First-principles data

With GGA-PBE, we obtain for TaNiP (Pnma) a V/N of 13.0 Å^3/atom. Experiment gives WTe2 (Pmn21) a density of 9.43 g/cm³. With r2SCAN+rVV10, we obtain for 2H-WTe2 a density ρ of 9.46 g/cm^3 and a cohesive energy of 4.55 eV atom⁻¹. Calculations on Na2GeB3 (R-3m) with HSE06 hybrid DFT yield a calculated lowest direct bandgap of 1.93 eV. With r2SCAN+U, we obtain for Na3CrF6 (P-31c) a density ρ of 2.91 g/cm^3 and an energy above the convex hull of competing phases of 15 meV per atom. Calculations on MnFeO2(OH)2 (Pmn2_1) with r2SCAN meta-GGA yield a heat of formation of -1.56 eV atom⁻¹. With r2SCAN meta-GGA, we obtain for Pb2SnF6 (Imm2) a heat of formation of -2.47 eV atom⁻¹. With r2SCAN meta-GGA, we obtain for SrS2O6 (P2_1/c) a net spin moment of 0.00 Bohr magnetons per atom. With r2SCAN+U, we obtain for Ba3FeOsO7 (I4mm) a V/N of 14.7 Å^3/atom. Calculations on Mn3FeO8 (Cmmm) with r2SCAN+U yield a density ρ of 5.11 g/cm^3 and a N(EF) of 0.181 per eV per atom. Calculations on PbFCl-type TbOCl with GGA-PBE yield a V/N of 17.4 Å^3/atom. Calculations on CdAlCl5 (I-4) with HSEsol yield a net spin moment of 0.00 Bohr magnetons per atom. Calculations on TcO(SO4) (Pna2_1) with r2SCAN meta-GGA yield a largest atomic magnetic moment of 1.14 μB, a magnetic polarization J of 0.00 T and an energy gain of the FM state over the most stable alternative spin configuration of -317 meV per magnetic atom. With GGA-PBE, we obtain for ZrPH (P6_3/mmc) a heat of formation of -0.94 eV atom⁻¹. Calculations on Cs2ZrMo3O12 (R32) with r2SCAN meta-GGA yield a calculated band gap of 3.13 eV. Calculations on CuZr3S6 (R-3) with r2SCAN meta-GGA yield a heat of formation of -1.57 eV atom⁻¹. Calculations on BiCl3 (R-3) with HSE06 hybrid DFT yield a calculated band gap of 4.07 eV. With r2SCAN+rVV10, we obtain for RbNa2SbS4 (I-42m) a density ρ of 2.85 g/cm^3, an energy above the convex hull of competing phases of -9 meV per atom and a cohesive energy of 3.27 eV atom⁻¹. Experiment gives Cr3P (I-4) a formation enthalpy of -184.2 kJ/mol, or -0.4774 eV/atom (powder, 298.15 K, Knudsen effusion and DSC). Calculations on Cr3P (Pm-3n) with GGA-PBE yield a heat of formation of -0.35 eV atom⁻¹. In the lab, MoF3 (rhombohedral VF3 type, R-3c) shows an ordered moment of 3 μB (for Mo, approximate, neutron diffraction). With HSE06 hybrid DFT, we obtain for MoF3 (Cmmm) a largest atomic magnetic moment of 1.44 μB and a magnetic polarization J of 0.00 T. Calculations on LiBa2AuP2 (P-6m2) with HSE06 hybrid DFT yield a calculated lowest direct bandgap of 0.38 eV. Calculations on KMo2F6 (I4/mmm) with r2SCAN+U yield a density ρ of 3.64 g/cm^3, an energy above the convex hull of competing phases of 211 meV per atom and a N(EF) of 0.10 per eV per atom. Calculations on Cu3NbSe3S (R3m) with r2SCAN meta-GGA yield a net spin moment of 0.00 Bohr magnetons per atom. With GGA-PBE, we obtain for inverse perovskite Ca3PbO a heat of formation of -1.55 eV atom⁻¹. Calculations on KNb(CN)4 (P422) with GGA-PBEsol yield a heat of formation of 0.33 eV atom⁻¹.